Calculated properties

Q: What does r2SCAN give for SiGe3 in P3m1 (+1.5% biaxial strain in the (0001) plane)?
A: The volume per atom is 22.6 Å³/atom.

Task: estimate the PBEsol+DMFT result for CuFeHf4P2 in Pm (+3% strain along [001], no Poisson relaxation).
Answer: largest screened d-shell local moment in the paramagnetic phase 0.393 Bohr magnetons, largest instantaneous d-shell moment m_inst 1.780 Bohr magnetons and quasiparticle mass enhancement 1.185

Task: estimate the HSE06 result for Na5PO4Te in P4/nmm (constrained to the Ag5PO4Te lattice).
Answer: theoretical E_gap 4.21 eV

Task: estimate the r²SCAN+D3(BJ) result for PdNS2F6 in Cmmm (remark: doubtful).
Answer: ΔH_f -0.93 eV per atom

Q: What does PET-OMat-S (machine-learned potential) give for AgAlSe2 in Amm2?
A: The ΔH_f is -0.49 eV per atom.

Task: estimate the PBEsol result for In5AlP5Bi in P3m1.
Answer: volume per atom 26.3 Å³/atom

Task: estimate the r2SCAN result for PtPd2Ga in P4/mmm.
Answer: bulk modulus 199 GPa

Q: What does HSE06+D3 give for hexachlorobenzene (C6Cl6)?
A: The volume per atom is 20.7 Å³/atom.

Task: estimate the r2SCAN result for CdIn3Mg4 in P4/mmm.
Answer: volume per atom 22.2 Å³/atom

Task: estimate the rev-vdW-DF2 result for Mo3S4Se2 in Cm.
Answer: hole effective mass m_h* harmonically averaged over directions 0.826 m₀

Q: What does r²SCAN+rVV10 give for Ga2Zn2O5 in P-3m1?
A: The volume per atom is 10.2 Å³/atom.

Task: estimate the SevenNet-0 (machine-learned potential) result for PdBi2BaO5 in P4/mbm.
Answer: lowest zone-centre optic mode frequency (negative when imaginary) -105.5 1/cm

Task: estimate the MACE-MPA-0 (machine-learned potential) result for AgFe2La2 in Cmmm.
Answer: volume per atom 22.8 Å³/atom

Task: estimate the PET-OMAD-S (machine-learned potential) result for Ta5Cu3 in P4/mmm.
Answer: C44 84.21 GPa, ν (Hill average) 0.367, longitudinal sound speed in the polycrystalline material 4.126 km s⁻¹, polycrystalline shear wave velocity 1.890 km s⁻¹ and Θ_D (elastic) 255.2 K

Task: estimate the vdW-DF-cx result for MgPb4SeTe4 in I4/mmm (remark: doubtful: it includes the strain energy of another functional's geometry).
Answer: ΔH_f -0.47 eV per atom

Task: estimate the PBEsol result for IrFeNb2 in P4/mmm (constrained to the Hf2FeIr lattice).
Answer: ⟨d_NN⟩ 2.757 angstrom and Nb-site bond length averaged over the 8 nearest neighbours 2.757 angstrom

Task: estimate the r2SCAN result for Mg2SSe in Fmmm.
Answer: ΔH_f -1.56 eV per atom

Task: estimate the BEEF-vdW result for Sn5AuMn4 in P4/mmm (remark: doubtful).
Answer: mean density of states in a window of roughly ±0.2 eV centred on E_F 0.687 states/eV per atom

Q: What does r2SCAN give for AlHg2AuSe4 in I-42m?
A: The ΔH_f is -0.40 eV per atom.

Q: What does M06-SX give for Sc4ZrCd5 in P4/mmm?
A: The mean density of states in a window of roughly ±0.2 eV centred on E_F is 0.380 states/eV per atom.

Q: What does PBEsol give for MnMgSe2 in P4/mmm (at 10 GPa) (remark: not the ground state)?
A: The mean density of states in a window of roughly ±0.4 eV centred on E_F is 0.385 states/eV per atom, the spin polarization ratio near the Fermi energy is -17.86 %, the largest on-site spin moment is 3.878 Bohr magnetons, the MCA energy (positive for easy-axis anisotropy) is -0.018 meV/atom, the MAE per unit volume (positive for easy-axis anisotropy) is -0.172 MJ/m³ and the orbital magnetic moment of the most magnetic element is 0.023 Bohr magnetons.

Task: estimate the HSE06 result for InWO4 in P-3m1 (remark: doubtful).
Answer: hole effective mass m_h* harmonically averaged over directions 6.230 m₀

Task: estimate the WC result for Sr2TeSe2 in I4/mmm (at 3 GPa).
Answer: theoretical E_gap 0.74 eV

Experimentally, unstrained GaCuS2 (chalcopyrite, I-42d) has a band gap of 2.43 eV (direct).
Task: estimate the LDA result for chalcopyrite GaCuS2 in I-42d (-3.6% (110) biaxial strain).
Answer: theoretical E_gap 1.25 eV

Q: What does PBEsol give for Y4PdPtAl2 in Pmm2?
A: The mean density of states in a window of roughly ±0.2 eV centred on E_F is 0.980 states/eV per atom.

Q: What does vdW-DF2 give for AgCu5P in P4/mmm (-1.2% biaxial strain in the (100) plane)?
A: The mean density of states in a window of roughly ±0.2 eV centred on E_F is 0.332 states/eV per atom, the strain energy is 1.376 meV/atom and the mean in-plane stress σ_∥ (positive = tensile) is -1.311 GPa.

Q: What does rVV10 give for PtTiS2Se2 in P-3m1 (constrained to the TiSnS2Se2 lattice)?
A: The bulk modulus is 19 GPa.

Measurements on VPt (P4/mmm) find a volume of 14.08 Å³/atom (diffraction).
Q: What does PBEsol give for B19 VPt in Pmma?
A: The volume per atom is 13.8 Å³/atom.

Q: What does GW (G₀W₀@PBEsol) give for rock-salt ScSe (-4.5% (111) biaxial strain)?
A: The theoretical E_gap is 0.00 eV.

Q: What does OFR2 give for Ga6Hg2CdHf3 in C2/m?
A: The mean density of states in a window of roughly ±0.4 eV centred on E_F is 0.330 states/eV per atom.

Q: What does MACE-MPA-0 (machine-learned potential) give for GeSi7 in Cm (+1.6% (010) biaxial strain)?
A: The volume per atom is 21.2 Å³/atom.

Task: estimate the WC result for ZnV3 in Pm-3m.
Answer: mean density of states in a window of roughly ±0.2 eV centred on E_F 1.479 states/eV per atom, mean carrier speed at the Fermi energy 2.417 10⁵ m/s, spin polarization ratio near the Fermi energy -4.78 % and largest on-site spin moment 0.219 Bohr magnetons